Task: estimate the optB86b-vdW result for rhenium nickel silicide (ReNi2Si) (Fm-3m, No. 225) (lattice fixed to that of MnNi2Si).
Answer: density of states within about 0.2 eV of the Fermi level 1.155 states/eV per atom and mean Fermi velocity 2.607 10⁵ m/s

Q: What does DFT (PBE) give for Ga7AsSb6 (R3m)?
A: The volume is 29.1 Å³/atom.

Task: estimate the DFT (LDA) result for copper indium gallium sulfide (CuIn4GaS8) (F-43m, No. 216) (+2% isotropic strain within the (111) plane).
Answer: density of states within about 0.4 eV of the Fermi level 0.078 states/eV per atom, energy relative to the unstrained cell 7.625 meV/atom and mean in-plane stress, positive in tension 2.894 GPa

Q: What does HSE06@PBE give for Ge4S2SeTe (Pm, No. 6) (-1% isotropic strain within the (001) plane)?
A: The theoretical smallest direct gap is 1.157 eV.

Q: What does LDA+U give for magnesium zinc oxide (MgZnO2) (R-3m, No. 166)?
A: The electron effective mass is 0.29 m_e.

Q: What does DFT (PBEsol) give for cobalt monoselenide (P6_3/mmc, No. 194)?
A: The formation energy is -0.22 eV/atom.
Experiment gives it a formation enthalpy of -14.6 kcal/mol, or -0.317 eV/atom (298 K).

Task: estimate the PBE0@PBE result for a sheet of Bi2S3 (+2% biaxial strain in its plane).
Answer: theoretical smallest direct gap 2.654 eV

Task: estimate the DFT (PBE) result for ZnAl6SiN8 (Pm, No. 6).
Answer: volume 10.6 Å³/atom

Q: What does DFT (r2SCAN) give for Ge3Si3N8 (Cc, No. 9)?
A: The electron effective mass is 0.37 m_e.

Task: estimate the DFT (PBEsol) result for rock-salt ScS (Fm-3m).
Answer: bulk modulus 112 GPa

Task: estimate the HSE06@PBE result for HfGeZr2O8 (P1) (-1.5% uniaxial strain along [100]).
Answer: theoretical smallest direct gap 5.905 eV

Q: What does PBE+D3(BJ) give for niobium tungsten molybdenum sulfide (Nb2WMoS8) (Pmm2, No. 25) (+2% isotropic strain within the (010) plane)?
A: The density of states within about 0.4 eV of the Fermi level is 0.427 states/eV per atom, the energy relative to the unstrained cell is 11.14 meV/atom and the mean in-plane stress, positive in tension is 4.782 GPa.

Q: What does PBE+D3(BJ) give for IrTe2 (P-3m1) (+0.75% uniaxial strain along [11-20])?
A: The mean transverse strain is -0.286 %.

Task: estimate the MACE-MPA-0+D3(BJ) (machine-learned potential) result for yttrium aluminum nitride (YAl2N3) (P3m1, No. 156).
Answer: volume 12.9 Å³/atom

Task: estimate the DFT (PBEsol) result for the Ti-Ta-Cu compound Ti2TaCu3 (P3m1, No. 156) (at 5 gigapascals).
Answer: change in volume -3.337 %

Q: What does PBE0@PBE give for indium gallium aluminum phosphide (In2GaAlP4) (I-4, No. 82) (+1% isotropic strain within the (100) plane)?
A: The theoretical band gap is 2.81 eV.
Measurements on unstrained Al0.25Ga0.25In0.5P (alloy, F-43m) find a band gap of 2.25 eV (disordered alloy, at direct-indirect crossover composition).

Q: What does DFT (r2SCAN) give for lanthanum monoarsenide (F-43m, No. 216) (at 1 gigapascals)?
A: The theoretical band gap is 1.63 eV.

Q: What does PET-OMat-S (machine-learned potential) give for cobalt tin antimonide (CoSnSb2) (R3m, No. 160)?
A: The volume is 28.8 Å³/atom.

Q: What does PET-OMAD-S (machine-learned potential) give for gold indium antimonide (Au4In7Sb) (Amm2, No. 38) (-1.5% uniaxial strain parallel to [010])?
A: The energy relative to the unstrained cell is 0.600 meV/atom and the uniaxial stress, positive in tension is -0.543 GPa.

Task: estimate the WC result for SrFeO2 (P4/mmm) (spins ferromagnetic) (remark: doubtful).
Answer: formation energy -2.12 eV/atom

Q: What does DFT (PBE) give for Ge3Si (P-6m2, No. 187)?
A: The lattice constant a is 4.002 Å, the lattice constant c is 13.18 Å, the density is 4.467 g/cm³ and the mean distance to the nearest neighbour is 2.439 Å.

Q: What does DFT (PBE) give for indium aluminum sulfide (InAlS3) (P6_3/mmc, No. 194)?
A: The electron effective mass is 0.13 m_e.

Q: What does DFT (PBEsol) give for NaGe3 (Pm-3m)?
A: The resistivity times mean free path, ρλ (mean over directions) is 6.462 10⁻¹⁶ Ω m², the Poisson's ratio (Hill average) is 0.350, the longitudinal speed of sound in a polycrystal is 3.909 km/s, the transverse speed of sound in a polycrystal is 1.878 km/s and the elastic Debye temperature is 236.0 K.

Task: estimate the DFT (PBE) result for B13Si2 (R-3m, No. 166).
Answer: density 2.408 g/cm³, mean distance to the nearest neighbour 1.794 Å, lattice constant a 6.231 Å, lattice constant c 12.10 Å and mean distance from the Si site to its 4 nearest neighbours 1.970 Å

Q: What does PET-OMAD-S (machine-learned potential) give for Pb2CGe (P-4m2, No. 115)?
A: The volume is 24.4 Å³/atom.

Q: What does HSE06@PBE give for beta-HGaO2 (+2% isotropic strain within the (001) plane)?
A: The theoretical band gap is 4.69 eV.
Measurements on HGaO2 (α, orthorhombic, Pnma) find an optical gap of 5.27 eV (direct allowed, sol-gel film on quartz annealed at 300 C, UV-VIS absorption).

Task: estimate the DFT (PBEsol) result for bismuth aluminum oxide (BiAlO3) (I4/mcm, No. 140).
Answer: theoretical smallest direct gap 1.668 eV

Task: estimate the optB88-vdW result for hafnium zirconium tin telluride (HfZrSnTe6) (P3m1, No. 156).
Answer: theoretical band gap 0.00 eV

Q: What does WC give for α-elemental tin?
A: The Poisson's ratio (Hill average) is 0.280, the Vickers hardness (empirical estimate) is 3.324 GPa, the longitudinal speed of sound in a polycrystal is 3.599 km/s, the transverse speed of sound in a polycrystal is 1.990 km/s and the elastic Debye temperature is 200.9 K.
As measured, it has a Debye temperature of 210 K (gray, calorimetric, low-temperature limit). As measured, Sn (I41/amd) has a Vickers hardness of 5 kgf/mm² and a transverse speed of sound of 1.7 km/s (approximate). As measured, Sn (phase not stated) has a longitudinal speed of sound of 3.32 km/s (bulk (plate) velocity). As measured, Sn (tetragonal, I41/amd) has a Poisson's ratio of 0.33 (298 K).

Q: What does SevenNet-0+D3(BJ) (machine-learned potential) give for Zn5S4Se (Imm2, No. 44)?
A: The bulk modulus is 74 GPa.

Task: estimate the MACE-MPA-0 (machine-learned potential) result for Mg4SiGe3N8 (P1, No. 1).
Answer: lowest optical phonon at the zone centre (negative if imaginary) 116.6 cm⁻¹

Q: What does DFT (PBE) give for aluminum(III) oxide (R-3, No. 148)?
A: The volume is 9.2 Å³/atom.
Measurements on Al2O3 (R-3c) find a volume of 8.53 Å³/atom (diffraction).